Simulation summary

La-Ru-Pd-Al compound LaRuPd2Al4 (#166), neutral aluminum-on-ruthenium antisite defect, 32-atom simulation cell, with respect to the elemental phases | GGA-PBEsol | formation energy E_f: 1.7 eV
La6In2Al (P-62m), (10-10) surface, 7.3 Å film | HSE12s | vacuum work function: 3.0 eV
1T-titanium disulfide, substitutional palladium impurity at the titanium site, 1 out of 9 | r²SCAN | calculated max. energy gap near E_F: 0.271 eV | calculated E_LUMO − E_HOMO: 0.271 eV [measured: undoped TiS2 (C6, P-3m1): optical gap = 0.7 eV (298 K, Ti1+xS2, x near 0)]
Au-Cu-Sn-Bi compound Au2Cu2Sn3Bi (#156) | r²SCAN | N(E) within ~0.4 eV of E_F: 0.402 states/eV per atom
MnAu6Ag2 (C2/m), (001) surface, 16.4 Å film | DFT-LDA | N(E) within ~0.2 eV of E_F: 0.356 states/eV per atom | degree of spin polarisation around E_F: -15.84 % | largest local magnetic moment (spin contribution): 4.131 Bohr magnetons
Sr-Au-Ag-Sn compound Sr2Au4AgSn3 (#115), neutral strontium-on-tin antisite defect (5-fold site), 30-atom simulation cell, with respect to the elemental phases | WC (remark: doubtful: it includes the strain energy of another functional's geometry) | formation energy E_f: 0.6 eV
ordered PbS0.75Se0.25(100) surface (#59), 8.4 Å thick film | GGA-PBEsol | valence band maximum below the vacuum level: 4.6 eV
MgCdZnTe3 (Imm2), (010) surface, 8.9 Å film | HSEsol+SOC | calculated direct band gap: 2.399 eV
Fe3Co4Al (P4/mmm), Ga substituting for Al, 1 in 4 | r²SCAN | N(E) within ~0.4 eV of E_F: 0.226 states/eV per atom | degree of spin polarisation around E_F: 28.50 % | net magnetic moment of the simulation cell (spin only): 59.85 Bohr magnetons | largest local magnetic moment (spin contribution): 3.084 Bohr magnetons
Mn4Ru8Sb3As (#221) | GGA-PBEsol | volume per atom: 14 Å3/atom
BaIrO5 (barium iridium oxide) (#2), (001)-oriented surface, 13.2 Å thick film | r²SCAN | calculated E_gap: 0.0 eV
Hf2TaS3Te3 (#8), 2D form, 1-layer | HSE06+D3(BJ) | calculated E_gap: 0.0 eV
Ta13Mo3 (Amm2), neutral Ta vacancy (site 5 of 7), 32-atom cell, Ta-rich | AM05 (remark: doubtful: it includes the strain energy of another functional's geometry) | formation energy E_f: 4.0 eV
Ba-Cu-Al compound BaCu2Al (#166), (10-10)-oriented surface, 12.3 Å thick film | GGA-PBEsol | vacuum work function: 3.3 eV
Ba2WO5 (Pnma), V substituting for W, 1 in 4 | HSE | calculated max. energy gap near E_F: 2.869 eV | calculated E_LUMO − E_HOMO: 0.916 eV | net magnetic moment of the simulation cell (spin only): 1 Bohr magnetons | largest local magnetic moment (spin contribution): 0.297 Bohr magnetons [measured: undoped Ba2WO5 (Pnma): band gap = 3.9 eV (powder, UV-vis diffuse reflectance)]
CaAuAs (calcium gold arsenide) (#187), (11-20)-oriented surface, 6.5 Å thick film | HSE (remark: doubtful: it includes the strain energy of another functional's geometry) | E_surf: 0.8 J m⁻²